cubic Hf2RhIr in Fm-3m, no. 225 by r²SCAN => D_calc 15.71 g/cm3, signed distance to the hull of all other phases (positive above) 84 meV per atom, cohesive energy of the solid 7.31 eV per atom, electronic density of states at the Fermi level N(EF) 0.79 per eV per atom
orthorhombic NiNb4Te4 in Pbam, no. 55 by r2SCAN+rVV10 (remark: the magnetic order is undecided) => largest local moment 0.39 μB, saturation magnetisation μ_0M_s 0.00 T, abs(P(EF)) 0.00 %, energy of the lowest non-ferromagnetic order relative to the ferromagnetic state -4 meV per magnetic atom
BaZn2N2 in I41/amd by r2SCANh => theoretical VBM–CBM gap 1.80 eV
tetragonal Li4Ti4Ni5Ge5 in I-4, no. 82 by r²SCAN => theoretical direct band gap 0.80 eV
NaBiW2O8 in P-1 by r²SCAN => formation energy -2.15 eV per atom
orthorhombic RbPd5Sb3 in Cmcm, no. 63 by r²SCAN => formation energy -0.50 eV per atom
trigonal SnBi2Sb2 in P-3m1, no. 164 by r2SCAN, from the Fermi surface => average plasma frequency 2.26 eV
trigonal CuZn2S2I in P3m1, no. 156 by r²SCAN => formation energy -0.67 eV per atom
PbBi6O12 in P-1, (001) surface by r²SCAN => IP 5.08 eV
tetragonal Li4CuZnSi2 in P-4m2, no. 115 by r²SCAN => spectral width of the transparent region above the lowest plasmon frequency 0.59 eV, energy width of the hyperbolic regime 0.00 eV, C* (CIE L*C*h) 27, L* colour parameter 57, CIELAB red–green component -8, colour coordinate b* -25
rhombohedral NaBiTi2O6 in R3, no. 146 by r2SCANh => atomic volume 11.7 Å3/atom
monoclinic RbTlCdSe3 in C2/c, no. 15 by r2SCAN+rVV10 => net magnetization 0.00 μB per atom
triclinic CsGe2Br5 in P1, no. 1, (01-2) surface by r2SCAN+rVV10 => γ_surf 0.18 J/m2
ZrTi2 in C2/m by r²SCAN => atomic volume 19.4 Å3/atom
tetragonal BaGe2As2 in P4_2mc, no. 105, temperature: 300 by derived from AMSET without the carriers' screening of phonons (r2SCAN's bands fitted to HSE06's, with spin-orbit coupling), and from the phonons' Boltzmann equation (r2SCAN) => zT_max (n-type, 300 K, calculated κ_lat) 0.23
Ti3TlN in Pm-3m by LDA => D_calc 8.60 g/cm3, signed distance to the hull of all other phases (positive above) 18 meV per atom, electronic density of states at the Fermi level N(EF) 0.68 per eV per atom
wurtz-stannite Cu2MgSiSe4 by TASK => theoretical Eg,dir^TASK − Eg,fund^TASK 0.00 eV
rhombohedral AlCr(BO3)2 in R-3, no. 148, temperature: 300, grain: 20 by r2SCAN+U => r2SCAN+U BTE 4ph share of heat-carrying phonon scattering at T = 300 K 2.3 %, MFP above which phonons contribute half of κL at 300 K from the Boltzmann transport equation with r²SCAN+U 58.5 nm
C15 ErPt2 by r²SCAN => atomic volume 18.3 Å3/atom [observed: volume 18.11 Å³/atom (diffraction)]
tetragonal PbAl2Te4 in I422, no. 97 by r²SCAN => formation energy -0.51 eV per atom
cubic PdBe2 in Fd-3m, no. 227 by GGA-PBEsol => shear modulus of elasticity 65 GPa, elastic modulus 174 GPa
spinel MgCo2O4, temperature: 300 by r2SCAN+U+rVV10 => phonon thermal conductivity κph in the direction where it is highest, from the Boltzmann equation with r2SCAN+U at 300 K 70.02 W/(m K), orientation-averaged κph at 300 K with all elements monoisotopic (Boltzmann transport, r2SCAN with a Hubbard U correction) 70.93 W/(m K), r2SCAN+U BTE 4ph share of heat-carrying phonon scattering at T = 300 K 2.0 %, MFP above which phonons contribute half of κL at 300 K from the Boltzmann transport equation with r²SCAN+U 232.6 nm, lattice thermal conductivity along the a axis at 300 K from the Boltzmann transport equation with r2SCAN+U 70.02 W/(m K), κ_lat,b (300 K, BTE, r²SCAN+U) 70.02 W/(m K)
rhombohedral HfB in R-3m, no. 166 by r²SCAN => formation energy -0.77 eV per atom [observed: HfB (phase not stated): formation enthalpy -47 kcal/mol (298 K)]
Cs3(P2O2F10)(PF6) in P-1, (110) surface by r2SCAN+rVV10 => γ_surf 0.21 J/m2